First-principles data

Formula  Symmetry  Case  Functional  Remark  Result  experiment
14H-SiC  P3m1  +3% biaxial strain in the (10-10) plane  DFT-PBEsol  -  computed Eg^dir 2.706 eV  unstrained SiC (cubic, F-43m): smallest direct gap 6.0 eV (300 K)
monoclinic Nb6C5  -  +2.4% biaxial strain in the (001) plane, other dimensions held  AM05  -  D(E) averaged from about 0.4 eV below to about 0.4 eV above EF 0.360 states/eV per atom  -
CuC2N2Se2  P-1  -  PBE+D3(BJ)  -  net spin moment 0.13 μ_B/atom  -
GaN  -  -  DFT-PBE  -  D_calc 5.897 g cm⁻³; mean nearest-neighbor separation 1.969 angstrom; a 3.221 angstrom; c-axis lattice parameter 5.247 angstrom; ⟨dNN⟩ (Ga site, 4-fold coordination) 1.971 angstrom  density 6.07 g/cm³ (hexagonal), a = 3.189, c = 5.184 Å (α)
TiO2  Pnma  -  SevenNet-l3i5 (machine-learned potential)  -  volume per atom 17.1 Å3/atom  TiO2 (P42/mnm): volume 10.39 Å³/atom (diffraction)
InGaAl2Se6  Cm  +2.4% biaxial strain in the (001) plane  DFT-PBE  doubtful  hole conductivity effective mass (directional harmonic mean) 0.773 m_0  -
CdSnO2  P4/nmm  at 2 GPa  rVV10  -  (V − V0)/V0 -4.947 %  -
Bi4O3Se3  C2  -  PBE+D3(BJ)  -  mean radius of the first coordination shell around the selenium site 2.844 angstrom  -
WMo2S6  P3m1  -1% uniaxial strain along [11-20]  GFN1-xTB (tight binding)  doubtful: it relaxed to a cell whose proportions differ from the given one's by over 8%  volume per atom 17.2 Å3/atom  -
KLaRu2O6  I-42m  +0.75% biaxial strain in the (001) plane  MACE-MPA-0 (machine-learned potential)  -  energy difference ΔE with respect to the unstrained lattice 0.778 meV/atom; half-trace of the in-plane stress tensor (compression negative) 1.331 GPa  -
γ-MgAgSb  -  -  MACE-MPA-0 (machine-learned potential)  -  volume per atom 23.8 Å3/atom  MgAgSb (I-4c2): volume 22.27 Å³/atom (diffraction)
Li3Ni2SbO6  C2/m  -  DFT (LDA)  -  D_calc 5.529 g cm⁻³; mean nearest-neighbor separation 2.023 angstrom; a 5.107 angstrom; cell parameter along the b axis 8.864 angstrom; c-axis lattice parameter 5.009 angstrom; conventional unit-cell parameter β 109.4 degrees  a = 5.183, b = 8.968, c = 5.158 Å (powder, X-ray diffraction, on the paper's own axes)